AlGaO$_3$ (space group No. 161), (0001) in-plane biaxial strain of +1%, no out-of-plane cell relaxation by LDA -> computed minimum direct band gap 4.075 eV [experiment: AlGaO3 (alloy, R-3c): band gap = 6.45 eV (film, XPS energy-loss onset)]
GeSn3O8 (space group Cmmm) by HSE06@PBE -> computed minimum direct band gap 2.301 eV
SnHfSe$_4$ (space group No. 164) by GW (G₀W₀@PBE) -> computed minimum direct band gap 1.569 eV
ScBiO$_3$ (space group No. 161), constrained to the BiFeO$_3$ lattice by LDA -> computed minimum direct band gap 3.021 eV
ZB InP, (001) in-plane biaxial strain of +1%, no out-of-plane cell relaxation by HSE06@PBE -> computed minimum direct band gap 0.946 eV [experiment: unstrained InP (F-43m): band gap = 1.3 eV (300 K)]
Zn$_3$HgS$_4$ (space group No. 156), +2.25% shear, axes [1$\bar{1}$00] and [11$\bar{2}$0] by HSE06@PBE -> computed minimum direct band gap 1.695 eV
AlGa$_7$N$_8$ (space group No. 156), under biaxial strain of +1% in the (0001) plane by PBEsol -> computed minimum direct band gap 2.006 eV
Zn2GeSiN4 (space group Pc), +1.5% biaxial strain in the (001) plane by HSE06@PBE -> computed minimum direct band gap 4.026 eV
AlBSb$_2$, freestanding sheet by PBE+D3(BJ) -> computed minimum direct band gap 1.011 eV
SnTiS$_2$Se$_2$ (space group No. 156), constrained to the HfSnS$_2$Se$_2$ lattice by GW (G₀W₀@PBE) -> computed minimum direct band gap 1.261 eV
Al$_3$Y$_2$Sc$_2$N$_7$ (space group No. 8), constrained to the Sc$_2$In$_2$Al$_3$N$_7$ lattice by PBEsol -> computed minimum direct band gap 1.127 eV
InScN$_2$ (space group No. 123) by GW (G₀W₀@PBE) -> computed minimum direct band gap 1.393 eV
ZrGeO$_4$ (space group No. 65), +3% [100] uniaxial strain, lateral dimensions fixed by PBE -> computed minimum direct band gap 1.279 eV
Al$_2$CO (space group No. 187) by GW (G₀W₀@PBE) -> computed minimum direct band gap 3.271 eV
Sc$_2$MgC$_2$ (space group No. 187), under biaxial strain of -1% in the (0001) plane by PBE (remark: doubtful: the gap is so narrow that the bands may be crossed or inverted) -> computed minimum direct band gap 0.085 eV
wurtzite ZnTe (space group No. 186), under biaxial strain of +1% in the (0001) plane by PBE -> computed minimum direct band gap 1.061 eV [experiment: ZnTe (P63mc): band gap = 2.3 eV (nanostructure, micro-photoluminescence of single nanowires at room temperature)]
PbSi$_5$N$_8$ (space group No. 166), (0001) in-plane biaxial strain of +4.5%, no out-of-plane cell relaxation by LDA -> computed minimum direct band gap 0.697 eV
SrBaF$_2$Cl$_2$ (space group No. 166) by PBEsol -> computed minimum direct band gap 3.819 eV
Zr$_3$Hf$_2$O$_{10}$ (space group No. 139), under biaxial strain of +2% in the (001) plane by r2SCAN -> computed minimum direct band gap 3.598 eV
GaAlN2O8 (space group C2) by B3LYP -> computed minimum direct band gap 6.520 eV
HfZr3O8 (space group P-42m) by HSE06@PBE -> computed minimum direct band gap 6.241 eV
W$_3$MoS$_8$ (space group No. 160), under biaxial strain of -2.25% in the (0001) plane by LDA (VWN) -> computed minimum direct band gap 1.413 eV [experiment: Mo0.25W0.75S2 (alloy, P63/mmc): optical gap = 1.9 eV (1 layer, reflectance contrast at room temperature)]
TiAsCl (space group No. 156), under biaxial strain of +1% in the (0001) plane by GW (G₀W₀@PBEsol) -> computed minimum direct band gap 1.346 eV
Al$_3$Sc$_2$B$_3$N$_8$ (space group No. 6), under 4 GPa by LDA -> computed minimum direct band gap 2.039 eV